Relaxed structures from a DFT study of vanadium (V, which isn't a vacancy) on Sb's site in Sb2S3 (Pnma)

They can include metastable forms and reference structures, such as a clean host or a free molecule. Learned potentials proposed many of the starting structures, and made any amorphous part.

A periodic cell (S36Sb23V, charge -4, atomic moments summing to 1.8 μB), relaxed in r2SCAN+rVV10 with forces of up to 0.12 eV/Å left:
60
Lattice="0 0 -11.2231 0 -11.4668 0 -11.522 0 0" pbc="T T T"
Sb -9.634 -6.578 -10.671
Sb -1.929 -6.993 -10.528
Sb -5.779 -7.075 -10.385
S -9.61 -1.427 -10.225
S -5.777 -1.526 -10.121
S -1.975 -1.534 -10.102
S -9.882 -9.334 -10.016
S -1.693 -9.31 -9.764
S -5.899 -9.29 -9.441
Sb -11.498 -2.624 -8.913
Sb -7.728 -2.603 -8.907
S -11.367 -6.36 -8.756
S -3.764 -6.381 -8.688
S -7.86 -6.349 -8.743
Sb -3.876 -2.647 -8.746
S -11.45 -0.544 -7.445
S -7.767 -0.54 -7.443
S -3.865 -0.524 -7.441
Sb -10.95 -8.426 -7.337
Sb -8.032 -8.323 -7.15
Sb -3.821 -8.27 -6.951
S -5.856 -3.428 -6.695
S -1.847 -3.42 -6.733
S -9.603 -3.468 -6.493
S -5.559 -7.102 -5.75
S -1.973 -7.166 -5.731
S -9.595 -7.01 -5.701
Sb -1.952 -1.176 -5.671
Sb -5.748 -1.18 -5.64
Sb -9.616 -1.142 -5.647
Sb -3.863 -4.731 -4.866
Sb -7.715 -4.492 -4.726
Sb -0.045 -4.496 -4.687
S -3.793 -10.109 -4.627
S -11.503 -9.999 -4.612
S -7.722 -10.029 -4.55
S -3.844 -2.229 -4.154
S -0.082 -2.19 -3.87
S -7.619 -2.208 -3.847
Sb -1.909 -8.798 -3.561
Sb -5.751 -8.984 -3.308
Sb -9.621 -8.877 -3.27
S -9.622 -5.113 -3.024
S -5.613 -5.091 -3.032
S -2.067 -5.044 -3.027
S -5.645 -11.026 -1.866
S -9.788 -10.89 -1.782
S -1.787 -10.908 -1.692
Sb -5.357 -3.05 -1.404
Sb -2.352 -2.974 -1.351
S -0.08 -7.798 -1.339
Sb -9.564 -3.141 -1.3
S -7.6 -8.08 -1.144
S -3.856 -8.053 -0.952
V -0.038 -9.863 -0.366
S -7.794 -4.436 -0.189
Sb -3.721 -10.397 -0.118
Sb -7.861 -10.306 -0.068
S -11.329 -4.351 -0.104
S -3.833 -4.491 -0.025

A periodic cell (S36Sb23V, charge -4, atomic moments summing to 1.9 μB), relaxed in r2SCAN+rVV10 with forces of up to 0.11 eV/Å left:
60
Lattice="0 0 -11.2231 0 -11.4668 0 -11.522 0 0" pbc="T T T"
S -10.596 -0.896 -10.941
Sb -1.803 -6.952 -10.743
Sb -9.562 -6.905 -10.749
Sb -5.698 -7.071 -10.503
S -2.282 -1.437 -10.265
S -5.975 -1.504 -10.105
S -1.66 -9.254 -9.83
S -5.75 -9.259 -9.465
S -9.82 -9.086 -9.495
Sb -4.011 -2.658 -9.07
Sb -10.938 -2.406 -9.066
S -3.774 -6.327 -8.871
S -11.516 -6.131 -8.931
S -7.606 -6.294 -8.829
Sb -7.87 -2.76 -8.753
Sb -11.376 -8.156 -7.479
Sb -7.523 -8.313 -7.389
S -7.733 -0.652 -7.364
S -3.853 -0.652 -7.358
S -11.353 -0.548 -7.383
Sb -3.734 -8.211 -7.188
S -5.743 -3.518 -6.462
S -1.864 -3.531 -6.514
S -9.553 -3.499 -6.411
S -9.496 -7.156 -6.129
S -5.706 -7.221 -6.017
S -2.063 -6.975 -5.872
Sb -9.579 -1.15 -5.593
Sb -5.705 -1.246 -5.572
Sb -1.973 -1.245 -5.63
S -11.5 -9.914 -4.759
Sb -7.596 -4.603 -4.755
Sb -3.686 -4.618 -4.761
Sb -0.026 -4.604 -4.718
S -7.657 -10.036 -4.65
S -3.707 -10.019 -4.649
S -11.513 -2.313 -3.777
S -3.793 -2.24 -3.833
S -7.606 -2.341 -3.746
Sb -9.549 -8.809 -3.54
Sb -1.868 -8.907 -3.4
Sb -5.706 -9.096 -3.197
S -9.568 -5.213 -3.02
S -5.701 -5.204 -2.965
S -1.908 -5.118 -2.96
S -9.87 -10.882 -2.14
S -5.59 -11.131 -1.901
S -1.677 -10.865 -1.74
Sb -9.642 -3.087 -1.67
Sb -5.793 -3.141 -1.497
Sb -1.922 -2.931 -1.315
S -3.811 -8.08 -1.166
S -11.406 -7.821 -1.162
S -7.717 -8.232 -1.117
S -3.825 -4.275 -0.259
S -11.462 -4.205 -0.301
S -7.727 -4.195 -0.268
Sb -8.339 -10.582 -0.234
Sb -3.677 -10.408 -0.18
V -11.318 -10.064 -0.196

A periodic cell (S36Sb23V, charge -3, atomic moments summing to 2.5 μB), relaxed in r2SCAN+rVV10 with forces of up to 0.16 eV/Å left:
60
Lattice="0 0 -11.2231 0 -11.4668 0 -11.522 0 0" pbc="T T T"
Sb -7.802 -10.47 -11.222
Sb -9.578 -6.972 -10.681
Sb -1.823 -6.863 -10.574
Sb -5.753 -6.95 -10.412
S -1.836 -1.217 -10.352
S -5.89 -1.402 -10.291
S -9.505 -1.308 -10.285
S -9.719 -9.245 -9.651
S -1.777 -9.191 -9.679
S -5.723 -9.183 -9.395
Sb -3.377 -2.766 -9.12
Sb -0.383 -2.802 -9.051
Sb -7.707 -2.515 -9.115
S -11.505 -6.266 -8.79
S -7.678 -6.283 -8.73
S -3.78 -6.273 -8.72
S -3.722 -0.671 -7.354
S -7.682 -0.582 -7.361
S -0.118 -0.692 -7.342
Sb -7.646 -8.278 -7.244
Sb -3.805 -8.287 -7.222
Sb -11.485 -8.23 -7.189
S -9.641 -3.548 -6.506
S -5.701 -3.542 -6.517
S -1.915 -3.546 -6.268
S -9.567 -7.151 -5.951
S -5.72 -7.249 -5.948
S -1.872 -7.152 -5.937
Sb -9.63 -1.246 -5.678
Sb -5.756 -1.25 -5.675
Sb -1.945 -1.153 -5.593
Sb -11.489 -4.585 -4.707
Sb -7.684 -4.592 -4.685
Sb -3.885 -4.598 -4.718
S -11.518 -9.994 -4.54
S -7.71 -10.041 -4.534
S -3.813 -10.021 -4.544
S -7.668 -2.27 -3.862
S -11.46 -2.327 -3.683
S -3.903 -2.342 -3.704
Sb -1.923 -8.921 -3.274
Sb -5.775 -9.002 -3.227
Sb -9.59 -8.949 -3.229
S -1.919 -5.221 -2.951
S -9.525 -5.166 -2.923
S -5.801 -5.195 -2.921
S -5.752 -11.005 -1.787
S -9.728 -10.913 -1.662
S -1.785 -10.864 -1.684
Sb -1.898 -3.079 -1.691
Sb -5.787 -3.065 -1.414
Sb -9.527 -3.032 -1.43
S -11.488 -7.87 -1.07
S -7.652 -8.07 -1.01
S -3.851 -8.03 -1.036
S -11.519 -4.17 -0.274
S -3.766 -4.197 -0.256
S -7.673 -4.292 -0.19
Sb -3.707 -10.292 -0.043
V -11.518 -10.08 -0.045

A periodic cell (S36Sb23V, charge -3, atomic moments summing to 2.5 μB), relaxed in r2SCAN+rVV10 with forces of up to 0.12 eV/Å left:
60
Lattice="0 0 -11.2231 0 -11.4668 0 -11.522 0 0" pbc="T T T"
Sb -9.659 -6.966 -10.753
Sb -1.898 -6.855 -10.621
Sb -5.838 -6.945 -10.482
S -5.907 -1.357 -10.353
S -1.766 -1.165 -10.421
S -9.493 -1.285 -10.301
S -9.791 -9.245 -9.722
S -1.846 -9.17 -9.725
S -5.784 -9.177 -9.46
Sb -7.688 -2.502 -9.159
Sb -3.331 -2.655 -9.11
Sb -0.346 -2.698 -9.03
S -0.031 -6.25 -8.851
S -7.743 -6.283 -8.796
S -3.842 -6.253 -8.788
S -0.103 -0.667 -7.363
S -7.648 -0.568 -7.393
S -3.668 -0.638 -7.377
Sb -7.699 -8.265 -7.293
Sb -3.862 -8.264 -7.288
Sb -0.016 -8.209 -7.255
S -9.619 -3.525 -6.55
S -5.668 -3.523 -6.569
S -1.884 -3.534 -6.29
S -5.777 -7.228 -6.007
S -9.615 -7.136 -6.01
S -1.924 -7.125 -6.008
Sb -9.562 -1.232 -5.7
Sb -5.714 -1.238 -5.712
Sb -1.902 -1.152 -5.577
Sb -11.455 -4.574 -4.753
Sb -7.625 -4.577 -4.753
Sb -3.843 -4.59 -4.738
S -7.763 -10.025 -4.581
S -3.871 -9.99 -4.617
S -0.05 -9.976 -4.6
S -7.639 -2.255 -3.915
S -11.421 -2.317 -3.722
S -3.881 -2.324 -3.747
Sb -5.833 -8.974 -3.284
Sb -9.648 -8.943 -3.263
Sb -1.982 -8.902 -3.346
S -9.485 -5.158 -2.977
S -5.781 -5.173 -2.967
S -1.9 -5.217 -2.995
S -5.793 -10.983 -1.849
S -1.86 -10.844 -1.762
S -9.803 -10.913 -1.707
Sb -1.871 -3.08 -1.707
Sb -9.527 -3.049 -1.501
Sb -5.761 -3.04 -1.436
S -7.714 -8.056 -1.081
S -3.906 -8.02 -1.096
S -0.026 -7.869 -1.133
S -11.492 -4.166 -0.32
S -3.748 -4.165 -0.291
S -7.649 -4.273 -0.227
Sb -3.793 -10.286 -0.118
V -0.09 -10.075 -0.105
Sb -7.876 -10.464 -0.039

A periodic cell (S36Sb23V, charge -3, atomic moments summing to 2.5 μB), relaxed in r2SCAN+rVV10 with forces of up to 0.15 eV/Å left:
60
Lattice="0 0 -11.2231 0 -11.4668 0 -11.522 0 0" pbc="T T T"
Sb -7.88 -10.239 -11.209
Sb -1.879 -6.905 -10.668
Sb -9.723 -6.683 -10.684
Sb -5.79 -6.887 -10.421
S -9.636 -1.419 -10.17
S -5.737 -1.427 -10.128
S -1.978 -1.408 -10.082
S -9.708 -9.169 -9.692
S -1.771 -9.183 -9.668
S -5.771 -9.151 -9.466
Sb -7.75 -2.62 -8.893
S -11.498 -6.267 -8.793
Sb -11.464 -2.656 -8.816
S -3.824 -6.274 -8.735
S -7.673 -6.236 -8.715
Sb -3.855 -2.644 -8.653
S -7.675 -0.514 -7.464
S -3.867 -0.518 -7.41
S -0.024 -0.523 -7.449
Sb -11.456 -8.289 -7.291
Sb -7.67 -8.281 -7.304
Sb -3.81 -8.311 -7.292
S -9.616 -3.411 -6.788
S -1.91 -3.426 -6.755
S -5.795 -3.428 -6.738
S -5.725 -7.324 -5.977
S -9.573 -7.206 -5.973
S -1.855 -7.241 -6.018
Sb -9.641 -1.208 -5.692
Sb -5.829 -1.211 -5.654
Sb -1.927 -1.213 -5.634
Sb -3.818 -4.714 -4.725
Sb -7.598 -4.627 -4.69
Sb -0.042 -4.631 -4.678
S -11.518 -10.069 -4.576
S -3.788 -10.072 -4.582
S -7.71 -10.08 -4.524
S -7.694 -2.28 -3.956
S -3.838 -2.323 -4.041
S -0.007 -2.264 -3.975
Sb -9.612 -8.971 -3.275
Sb -5.769 -8.99 -3.278
Sb -1.914 -8.963 -3.342
S -5.718 -5.198 -3.093
S -1.936 -5.177 -3.092
S -9.588 -5.171 -3.044
S -5.691 -10.974 -1.793
S -9.749 -10.889 -1.65
S -1.762 -10.862 -1.64
Sb -9.57 -3.167 -1.252
S -7.639 -8.039 -1.099
S -3.828 -8.032 -1.052
S -11.514 -7.82 -1.081
Sb -5.351 -2.614 -1.149
Sb -2.408 -2.503 -1.106
S -3.845 -4.353 -0.207
S -7.678 -4.279 -0.216
Sb -3.763 -10.319 -0.08
S -11.345 -4.357 -0.106
V -11.503 -10.02 -0.042

A periodic cell (S72Sb47V, charge -3, atomic moments summing to 2.5 μB), relaxed in r2SCAN+rVV10:
120
Lattice="0 11.4668 -11.2231 0 -11.4668 -11.2231 -11.522 0 -11.2231" pbc="T T T"
Sb -11.518 3.198 -29.671
Sb -9.538 -1.168 -28.098
Sb -11.422 -4.578 -27.204
S -7.714 1.432 -26.962
S -7.649 -2.229 -26.394
S -11.494 -2.275 -26.338
Sb -9.614 2.536 -25.706
S -9.518 -5.163 -25.501
S -9.684 6.282 -25.499
S -9.638 0.533 -24.171
S -5.76 0.513 -24.166
Sb -9.541 -3.161 -23.802
S -11.512 -7.886 -23.493
Sb -5.324 -2.598 -23.529
S -7.682 3.434 -23.459
S -7.639 7.155 -22.739
V -11.498 -10.066 -22.453
S -7.844 -4.316 -22.541
S -11.313 7.093 -22.5
Sb -7.685 1.204 -22.426
Sb -3.694 1.164 -22.429
Sb -9.645 -6.891 -21.814
Sb -9.672 4.626 -21.662
Sb -5.755 4.579 -21.62
S -9.591 -1.423 -21.376
S -9.656 10.063 -21.384
S -5.725 -1.431 -21.288
S -1.96 -1.419 -21.275
S -1.767 2.254 -20.867
S -9.731 -9.235 -20.849
S -9.607 2.304 -20.666
S -5.781 2.312 -20.657
Sb -7.779 -2.646 -20.145
Sb -11.422 8.832 -20.102
S -3.817 5.179 -19.954
Sb -7.634 8.945 -20.042
S -7.716 -6.307 -19.901
S -3.858 -6.265 -19.859
S -7.674 5.24 -19.889
Sb -3.837 -2.623 -19.82
S -7.72 11.015 -18.655
S -11.493 -0.482 -18.645
S -7.65 -0.534 -18.626
S -3.851 -0.507 -18.556
S -0.049 -0.527 -18.613
Sb -7.693 3.171 -18.454
Sb -7.698 -8.307 -18.382
Sb -11.505 3.156 -18.377
Sb -3.832 3.177 -18.444
S -5.808 8.101 -17.983
S -9.596 -3.433 -17.888
S -9.606 8.061 -17.91
S -5.741 -3.443 -17.835
S -1.952 -3.43 -17.837
S -5.74 4.208 -17.159
S -1.902 4.272 -17.179
S -5.787 -7.251 -17.115
S -9.622 -7.182 -17.141
S -1.91 -7.219 -17.118
S -9.598 4.267 -17.125
Sb -9.687 -1.193 -16.86
Sb -5.872 -1.166 -16.851
Sb -5.73 10.298 -16.865
Sb -1.842 -1.165 -16.827
Sb -7.824 -4.576 -16.008
Sb -3.857 -4.56 -16.039
Sb -7.546 6.899 -15.961
Sb -3.855 6.775 -15.913
S -3.824 1.445 -15.775
S -0.013 1.442 -15.768
S -3.819 -10.074 -15.699
S -11.511 1.402 -15.722
S -7.691 1.402 -15.717
S -3.854 9.196 -15.27
S -7.715 -2.291 -15.11
S -3.849 -2.322 -15.049
Sb -5.769 -8.954 -14.462
Sb -1.907 -8.954 -14.466
Sb -5.764 2.525 -14.508
Sb -1.93 2.549 -14.513
Sb -9.611 2.506 -14.448
S -5.807 -5.224 -14.323
S -1.871 -5.207 -14.313
S -5.719 6.324 -14.287
S -1.994 6.334 -14.283
S -5.761 0.52 -12.982
S -1.919 0.545 -12.966
S -1.757 -10.889 -12.811
Sb -5.772 -3.19 -12.813
Sb -1.929 -3.157 -12.804
S -9.732 0.571 -12.839
Sb -9.655 -3.196 -12.564
Sb -2.389 8.912 -12.303
S -3.834 -8.047 -12.228
S -7.672 3.428 -12.199
S -3.848 3.445 -12.191
S -0.023 3.468 -12.162
S -3.837 -4.294 -11.583
S -0.035 -4.26 -11.515
S -3.841 7.107 -11.362
Sb -7.853 1.16 -11.192
Sb -3.922 1.161 -11.248
Sb -0.023 1.186 -11.19
Sb -1.834 -6.906 -10.622
Sb -1.961 4.548 -10.44
Sb -5.818 4.563 -10.384
S -5.756 -1.452 -10.178
S -1.907 -1.446 -10.183
S -5.765 2.294 -9.421
S -1.94 2.302 -9.425
Sb -3.839 -2.525 -8.873
S -0.004 -6.269 -8.76
Sb -0.048 -2.55 -8.838
S -0.003 5.187 -8.665
S -3.831 -0.479 -7.437
Sb -3.836 3.15 -7.186
S -1.883 -3.397 -6.726
Sb -1.949 -1.186 -5.636
Sb -0.163 -4.573 -4.735
S -0.035 -2.239 -3.925

A periodic cell (S36Sb23V, charge +1, atomic moments summing to 1 μB), relaxed in r2SCAN+rVV10 with forces of up to 0.25 eV/Å left:
60
Lattice="0 0 -11.2231 0 -11.4668 0 -11.522 0 0" pbc="T T T"
Sb -5.74 -6.999 -10.562
Sb -9.554 -6.854 -10.401
Sb -1.93 -6.867 -10.391
S -5.805 -1.456 -10.179
S -9.647 -1.402 -10.175
S -1.979 -1.434 -10.167
S -9.831 -9.253 -9.746
S -1.666 -9.268 -9.742
S -5.753 -9.194 -9.445
Sb -3.885 -2.563 -8.917
Sb -7.731 -2.539 -8.932
Sb -0.038 -2.534 -8.945
S -11.513 -6.266 -8.667
S -7.753 -6.311 -8.714
S -3.745 -6.342 -8.707
S -3.874 -0.555 -7.379
S -7.714 -0.542 -7.378
S -0.03 -0.547 -7.368
Sb -7.671 -8.356 -7.195
Sb -3.826 -8.382 -7.182
Sb -11.496 -8.308 -7.133
S -9.615 -3.478 -6.594
S -5.784 -3.471 -6.609
S -1.941 -3.478 -6.601
S -5.742 -7.25 -6.025
S -1.905 -7.25 -5.88
S -9.574 -7.218 -5.885
Sb -9.638 -1.206 -5.642
Sb -5.8 -1.21 -5.634
Sb -1.961 -1.208 -5.641
Sb -7.693 -4.564 -4.835
Sb -3.839 -4.57 -4.834
Sb -0.002 -4.571 -4.828
S -0.004 -10.064 -4.587
S -7.704 -10.053 -4.532
S -3.825 -10.08 -4.536
S -7.683 -2.31 -3.85
S -3.88 -2.31 -3.859
S -0.022 -2.305 -3.854
Sb -9.615 -8.934 -3.368
Sb -1.925 -8.944 -3.372
Sb -5.763 -8.988 -3.202
S -5.766 -5.264 -3.085
S -9.608 -5.19 -3.08
S -1.932 -5.195 -3.08
S -5.761 -10.996 -1.75
S -9.827 -10.779 -1.593
S -1.687 -10.8 -1.593
Sb -5.763 -3.256 -1.569
Sb -9.597 -3.162 -1.572
Sb -1.929 -3.169 -1.562
S 0 -7.818 -1.256
S -7.641 -8.026 -0.995
S -3.858 -8.036 -0.998
V -11.516 -9.676 -0.275
S -7.707 -4.31 -0.285
S -3.812 -4.322 -0.283
S -11.516 -4.237 -0.297
Sb -7.759 -10.313 -0.011
Sb -3.733 -10.326 -0.019

A periodic cell (S36Sb23V, charge +1, atomic moments summing to 1 μB), relaxed in r2SCAN+rVV10 with forces of up to 0.15 eV/Å left:
60
Lattice="0 0 -11.2231 0 -11.4668 0 -11.522 0 0" pbc="T T T"
Sb -7.989 -10.286 -11.207
Sb -9.827 -6.841 -10.554
Sb -5.984 -6.972 -10.518
Sb -2.146 -6.919 -10.49
S -9.491 -1.439 -10.178
S -5.659 -1.448 -10.208
S -1.803 -1.4 -10.195
S -9.974 -9.236 -9.764
S -1.838 -9.305 -9.747
S -5.928 -9.246 -9.521
Sb -3.715 -2.524 -8.953
Sb -7.567 -2.555 -8.93
Sb -11.421 -2.533 -8.942
S -3.952 -6.366 -8.75
S -0.147 -6.276 -8.755
S -7.895 -6.353 -8.748
S -11.401 -0.534 -7.38
S -7.56 -0.547 -7.398
S -3.731 -0.534 -7.392
Sb -3.952 -8.385 -7.16
Sb -7.82 -8.342 -7.211
Sb -0.12 -8.283 -7.178
S -9.466 -3.474 -6.628
S -5.638 -3.471 -6.617
S -1.796 -3.458 -6.623
S -5.878 -7.269 -6.007
S -2.037 -7.193 -5.961
S -9.715 -7.219 -5.906
Sb -9.462 -1.201 -5.667
Sb -5.615 -1.196 -5.65
Sb -1.782 -1.192 -5.641
Sb -7.518 -4.581 -4.867
Sb -3.668 -4.56 -4.874
Sb -11.357 -4.562 -4.848
S -3.971 -10.03 -4.567
S -0.179 -10.012 -4.594
S -7.872 -10.076 -4.483
S -11.403 -2.292 -3.877
S -7.538 -2.331 -3.868
S -3.732 -2.303 -3.882
Sb -9.805 -8.951 -3.312
Sb -2.094 -8.88 -3.337
Sb -5.93 -8.969 -3.238
S -5.621 -5.268 -3.12
S -9.477 -5.206 -3.105
S -1.786 -5.188 -3.114
S -5.883 -10.991 -1.773
S -10.045 -10.843 -1.574
S -1.892 -10.784 -1.647
Sb -5.628 -3.261 -1.603
Sb -9.456 -3.171 -1.609
Sb -1.787 -3.164 -1.6
S -0.144 -7.835 -1.18
S -7.833 -8.045 -1.054
S -4.025 -8.022 -1.034
S -7.561 -4.307 -0.323
S -3.662 -4.316 -0.303
S -11.382 -4.226 -0.316
V -0.234 -9.83 -0.207
Sb -4.025 -10.309 -0.076

A periodic cell (S36Sb23V, charge +2), relaxed in HSE06 with forces of up to 0.10 eV/Å left:
60
Lattice="0 0 -11.2231 0 -11.4668 0 -11.522 0 0" pbc="T T T"
Sb -7.734 -10.25 -11.213
Sb -3.793 -10.254 -11.221
Sb -5.753 -6.979 -10.599
Sb -9.552 -6.831 -10.386
Sb -1.949 -6.835 -10.36
S -9.606 -1.42 -10.157
S -5.788 -1.435 -10.178
S -1.962 -1.434 -10.154
S -9.897 -9.24 -9.81
S -1.62 -9.246 -9.798
S -5.773 -9.213 -9.541
Sb -7.699 -2.506 -8.914
Sb -3.862 -2.513 -8.913
Sb -0.015 -2.494 -8.929
S -7.749 -6.382 -8.716
S -3.774 -6.4 -8.699
S 0 -6.29 -8.66
S -7.685 -0.56 -7.343
S -3.858 -0.564 -7.345
S -0.009 -0.556 -7.34
Sb -7.69 -8.384 -7.168
Sb -3.832 -8.403 -7.155
Sb -11.509 -8.326 -7.165
S -9.593 -3.465 -6.594
S -5.761 -3.464 -6.58
S -1.929 -3.465 -6.598
S -5.757 -7.284 -6.033
S -9.587 -7.276 -5.889
S -1.917 -7.302 -5.881
Sb -9.612 -1.229 -5.637
Sb -5.77 -1.23 -5.614
Sb -1.931 -1.23 -5.637
Sb -11.511 -4.539 -4.832
Sb -7.679 -4.545 -4.85
Sb -3.824 -4.547 -4.847
S -0.011 -10.055 -4.588
S -7.71 -10.044 -4.474
S -3.834 -10.049 -4.493
S -7.668 -2.326 -3.853
S -3.857 -2.325 -3.857
S -0.004 -2.306 -3.864
Sb -9.636 -8.912 -3.404
Sb -1.911 -8.909 -3.419
Sb -5.768 -8.949 -3.19
S -5.753 -5.254 -3.117
S -9.6 -5.182 -3.11
S -1.906 -5.184 -3.108
S -5.758 -10.924 -1.69
Sb -5.746 -3.301 -1.58
Sb -9.583 -3.213 -1.571
Sb -1.908 -3.215 -1.564
S -9.917 -10.685 -1.54
S -1.627 -10.686 -1.531
S -0.011 -7.787 -1.267
S -7.666 -7.992 -0.983
S -3.86 -8 -0.987
V -0.009 -9.602 -0.315
S -7.691 -4.331 -0.294
S -3.794 -4.33 -0.289
S -11.501 -4.248 -0.295

A periodic cell (S36Sb23V, charge +1, net moment 1 μB), relaxed in HSE06:
60
Lattice="0 0 -11.2231 0 -11.4668 0 -11.522 0 0" pbc="T T T"
Sb -5.753 -7.006 -10.575
Sb -9.554 -6.836 -10.396
Sb -1.948 -6.843 -10.381
S -5.785 -1.453 -10.161
S -9.609 -1.414 -10.152
S -1.962 -1.432 -10.147
S -9.851 -9.22 -9.768
S -1.669 -9.226 -9.761
S -5.767 -9.169 -9.455
Sb -7.701 -2.519 -8.918
Sb -3.865 -2.531 -8.912
Sb -0.017 -2.495 -8.926
S -11.519 -6.272 -8.685
S -7.761 -6.325 -8.719
S -3.758 -6.34 -8.708
S -7.689 -0.564 -7.352
S -3.856 -0.57 -7.353
S -0.009 -0.554 -7.343
Sb -3.832 -8.352 -7.201
Sb -11.509 -8.281 -7.151
Sb -7.68 -8.338 -7.211
S -9.599 -3.458 -6.587
S -5.763 -3.458 -6.587
S -1.923 -3.458 -6.592
S -5.753 -7.263 -6.041
S -1.913 -7.259 -5.893
S -9.585 -7.238 -5.9
Sb -9.611 -1.215 -5.636
Sb -5.772 -1.218 -5.625
Sb -1.937 -1.216 -5.635
Sb -11.514 -4.541 -4.835
Sb -7.683 -4.546 -4.847
Sb -3.825 -4.549 -4.843
S -0.014 -10.039 -4.575
S -7.711 -10.052 -4.517
S -3.832 -10.063 -4.523
S -7.669 -2.319 -3.864
S -3.857 -2.316 -3.871
S -0.004 -2.303 -3.866
Sb -9.62 -8.938 -3.374
Sb -1.929 -8.939 -3.378
Sb -5.768 -9.009 -3.204
S -9.597 -5.166 -3.105
S -5.752 -5.23 -3.112
S -1.912 -5.167 -3.104
S -5.761 -10.958 -1.715
S -9.848 -10.736 -1.572
S -1.687 -10.741 -1.565
Sb -5.746 -3.267 -1.581
Sb -9.582 -3.182 -1.586
Sb -1.909 -3.185 -1.576
S -0.004 -7.768 -1.274
S -7.653 -8.015 -0.972
S -3.872 -8.022 -0.977
V -0.005 -9.603 -0.289
S -7.689 -4.298 -0.308
S -3.797 -4.3 -0.303
S -11.502 -4.215 -0.31
Sb -7.792 -10.282 -0.002
Sb -3.742 -10.287 -0.011

A periodic cell (S36Sb23V, net moment 2 μB), relaxed in HSE06:
60
Lattice="0 0 -11.2231 0 -11.4668 0 -11.522 0 0" pbc="T T T"
Sb -9.65 -6.913 -10.611
Sb -1.853 -6.919 -10.604
Sb -5.751 -6.953 -10.435
S -5.794 -1.461 -10.14
S -9.644 -1.428 -10.143
S -1.948 -1.448 -10.138
S -9.788 -9.225 -9.709
S -1.71 -9.228 -9.707
S -5.766 -9.204 -9.488
Sb -7.718 -2.52 -8.896
Sb -3.866 -2.531 -8.888
Sb -0.026 -2.523 -8.893
S -3.808 -6.352 -8.757
S -11.511 -6.286 -8.801
S -7.702 -6.334 -8.759
S -7.704 -0.552 -7.353
S -3.858 -0.558 -7.354
S -0.017 -0.554 -7.347
Sb -7.675 -8.271 -7.22
Sb -3.819 -8.286 -7.205
Sb -11.504 -8.221 -7.197
S -9.61 -3.437 -6.584
S -5.774 -3.433 -6.601
S -1.927 -3.438 -6.589
S -5.741 -7.272 -5.958
S -1.9 -7.177 -5.956
S -9.588 -7.175 -5.949
Sb -9.623 -1.189 -5.623
Sb -5.784 -1.193 -5.622
Sb -1.943 -1.191 -5.623
Sb -11.517 -4.536 -4.84
Sb -7.684 -4.544 -4.848
Sb -3.832 -4.545 -4.843
S -7.72 -10.07 -4.481
S -3.808 -10.077 -4.482
S -0.012 -10.01 -4.545
S -7.683 -2.304 -3.881
S -3.859 -2.301 -3.884
S -0.01 -2.295 -3.868
Sb -1.911 -8.964 -3.25
Sb -9.633 -8.962 -3.25
Sb -5.769 -9.026 -3.239
S -9.597 -5.16 -3.11
S -5.759 -5.193 -3.117
S -1.924 -5.16 -3.109
S -5.75 -10.968 -1.701
S -9.809 -10.842 -1.594
S -1.713 -10.84 -1.583
Sb -9.583 -3.175 -1.586
Sb -5.752 -3.221 -1.578
Sb -1.919 -3.177 -1.58
S -11.51 -7.834 -1.096
S -7.677 -8.063 -1.016
S -3.837 -8.06 -1.004
S -7.678 -4.276 -0.324
S -3.821 -4.278 -0.322
S -11.509 -4.222 -0.322
V -11.503 -9.947 -0.077
Sb -7.747 -10.291 -0.01
Sb -3.75 -10.292 -0.008

A periodic cell (S36Sb23V, charge -1, net moment 3 μB), relaxed in HSE06 with forces of up to 0.10 eV/Å left:
60
Lattice="0 0 -11.2231 0 -11.4668 0 -11.522 0 0" pbc="T T T"
Sb -9.658 -6.947 -10.653
Sb -1.841 -6.949 -10.645
Sb -5.745 -6.93 -10.38
S -5.792 -1.471 -10.123
S -1.948 -1.454 -10.13
S -9.646 -1.432 -10.138
S -9.713 -9.199 -9.656
S -1.785 -9.199 -9.652
S -5.758 -9.155 -9.419
Sb -7.718 -2.53 -8.89
Sb -3.872 -2.546 -8.879
Sb -0.028 -2.531 -8.894
S -11.508 -6.276 -8.833
S -7.686 -6.267 -8.749
S -3.813 -6.282 -8.745
S -7.71 -0.555 -7.355
S -3.855 -0.563 -7.354
S -0.018 -0.562 -7.348
Sb -11.5 -8.19 -7.229
Sb -7.661 -8.223 -7.249
Sb -3.824 -8.238 -7.236
S -9.614 -3.437 -6.577
S -5.776 -3.426 -6.61
S -1.924 -3.436 -6.583
S -9.596 -7.15 -5.956
S -1.885 -7.156 -5.962
S -5.737 -7.247 -5.94
Sb -9.626 -1.181 -5.619
Sb -5.788 -1.189 -5.62
Sb -1.95 -1.183 -5.619
Sb -3.835 -4.551 -4.843
Sb -11.521 -4.547 -4.845
Sb -7.687 -4.549 -4.848
S -7.717 -10.071 -4.521
S -3.811 -10.079 -4.522
S -0.009 -10.058 -4.523
S -7.683 -2.301 -3.886
S -3.861 -2.296 -3.893
S -0.01 -2.3 -3.866
Sb -5.769 -9.062 -3.239
Sb -9.618 -9.02 -3.231
Sb -1.921 -9.026 -3.233
S -9.59 -5.153 -3.108
S -5.759 -5.174 -3.112
S -1.934 -5.151 -3.108
S -5.75 -10.993 -1.722
S -9.722 -10.91 -1.615
S -1.794 -10.91 -1.607
Sb -9.581 -3.158 -1.593
Sb -5.752 -3.192 -1.578
Sb -1.923 -3.159 -1.583
S -11.511 -7.841 -1.081
S -7.667 -8.076 -1.022
S -3.843 -8.074 -1.012
S -7.672 -4.254 -0.333
S -3.828 -4.259 -0.33
S -11.51 -4.209 -0.337
Sb -7.792 -10.299 -0.013
Sb -3.721 -10.3 -0.009
V -11.513 -10.029 -0.039
